Calculated properties

Calculations on Ge₂Sc (space group Cmcm, #63) (+3.6% [001] uniaxial strain) with PET-OMAD-S (machine-learned potential) yield a strain energy of 8.534 meV per atom and a uniaxial stress (tension positive) of 4.349 GPa.
With HSE06, we obtain for PbAg2SiS3Se (space group P1) (remark: without LO-TO splitting) a maximum zone-center phonon frequency (no LO-TO splitting) of 508 cm^-1.
Calculations on Cl₆SbTl (space group C2/m, #12) with HISS yield a calculated minimum vertical band gap of 3.453 eV.
Calculations on Sc2O (space group P-3m1) with HSE06 yield a volume of 15.5 Å^3/atom.
Calculations on Ga₂MnO₂S₂ (space group C2, #5) with HSE06 (remark: not the ground state) yield a density of 3.980 g/cc, a mean nearest-neighbor separation of 2.004 Å, a lattice parameter along the a axis of 7.019 Å, a cell length b of 9.157 Å, a unit-cell parameter c of 4.912 Å and an interaxial angle β in the conventional cell of 129.8 °.
With HSE06, we obtain for Ga7P3As3Sb (space group R3m) (+2.4% uniaxial strain along [0001], other dimensions held) a calculated energy band gap of 0.34 eV.
Calculations on ordered Zr₀.₅Ti₀.₅GeO₄ (space group Immm, #71) (at p = 5 GPa) with rev-vdW-DF2+U yield a volume of 10.6 Å^3/atom.
With r²SCAN, we obtain for Al₃Cd₃O₂SSb₃ (space group Cm, #8) an E_form of -0.75 eV/atom.
With PBEsol+D3, we obtain for GeF4 (space group I-43m) (at 2 GPa) a volume of 13.8 Å^3/atom. Experiment gives GeF4 (I-43m) at ambient pressure a volume of 16.50 Å³/atom (diffraction).
With r²SCAN, we obtain for PSTi (space group P4/nmm, #129) an intrinsic resistivity at 300 K of 50.6 μΩ·cm.
With PET-MAD-S 1.6+D3(BJ) (machine-learned potential), we obtain for K3GeSe3 (space group C2/m) a volume of 30.7 Å^3/atom.
With SevenNet-l3i5 (machine-learned potential), we obtain for AgAuLaPd (space group R3m, #160) a c44 of 19.14 GPa, a Hill-averaged Poisson ratio of 0.395, a longitudinal sound speed in the polycrystalline material of 3.266 km/s, a polycrystalline shear wave velocity of 1.363 km/s and a Debye characteristic temperature from elastic data of 162.4 K.
Calculations on SrMg2Sb2O8 (space group R-3) (on the lattice of SrMg2P2O8) with r²SCAN yield a static dielectric constant κ of 14.7.
Calculations on Br₆Cs₂Zr (space group P3̄m1, #164) with WC (remark: doubtful) yield a me* of 1.94 m₀.
With LDA, we obtain for Ca3PbS4 (space group P4/mmm) (at 2 GPa) a calculated energy band gap of 1.00 eV.
With OFR2, we obtain for MgZn2S3 (space group P31m) an E_form of -1.10 eV/atom.
Calculations on Ba4Zr3PbO12 (space group Im-3m) (-0.8% uniaxial strain along [111]) with r²SCANh yield a calculated minimum vertical band gap of 3.869 eV, a strain energy of 0.669 meV per atom and a uniaxial stress (tension positive) of -1.798 GPa.
With LDA, we obtain for Re₃Si (space group Pm3̄n, #223) a density of states N(E) averaged over approximately EF ± 0.2 eV of 0.938 states/eV per atom.
With PET-OMat-S (machine-learned potential), we obtain for In₂Sr₃Zn (space group P4/mmm, #123) a lowest zone-center optical phonon frequency (negative if imaginary) of 52.65 cm^-1.
Calculations on AlGeNi (space group F4̄3m, #216) with LDA yield a volume of 14.2 Å^3/atom.
Calculations on Cs2TeF4Cl2 (space group I4/mmm) with SG4 yield a calculated energy band gap of 3.19 eV.
Calculations on BrTeTl₃ (space group C2/m, #12) (biaxially strained by +3% in the (100) plane) with r²SCAN yield a strain energy of 3.073 meV per atom and an average in-plane stress (tensile positive) of 0.359 GPa.
With GW (G0W0 from HSE06), we obtain for ordered PbZnS₁.₅Te₀.₅ (space group P3m1, #156) a calculated minimum vertical band gap of 1.746 eV.
With HSE06, we obtain for IrRe3 (space group Pm-3m) a calculated energy band gap of 0.00 eV.
Calculations on ordered Sc₀.₅Al₀.₅N (space group I4₁/amd, #141) (biaxially strained by +1.5% in the (001) plane) with AM05 yield a calculated energy band gap of 0.88 eV.
Calculations on KB2SbO6 (space group R-3) with r²SCAN yield an E_form of -2.22 eV/atom.
With r²SCAN, we obtain for IrTi₅ (space group Cmmm, #65) a calculated energy band gap of 0.00 eV.
Calculations on Al₂Co₃Nb (space group P4/mmm, #123) with HSEsol yield a compression modulus of 227 GPa.
With HSE06, we obtain for Au₂PtTi (space group Cmcm, #63) a density of states N(E) averaged over approximately EF ± 0.2 eV of 0.432 states/eV per atom.
Calculations on Ir₇Ni (space group Fm3̄m, #225) with BEEF-vdW yield a net magnetization of 0.29 Bohr magnetons per atom.
With PBEsol, we obtain for Al₂Co₃Cu (space group P4mm, #99) (biaxially strained by +1.5% in the (001) plane) a lattice parameter along the a axis of 2.833 Å, a unit-cell parameter c of 8.567 Å, a density of 7.108 g/cc, a mean nearest-neighbor separation of 2.433 Å, a minimum distance from Cu to its nearest neighbors of 2.477 Å and a largest Cu–ligand distance in the first coordination shell of 2.940 Å.
With rVV10, we obtain for Ti3SeS5 (space group R3) (on the lattice of Zr3SeS5) a calculated energy band gap of 0.20 eV.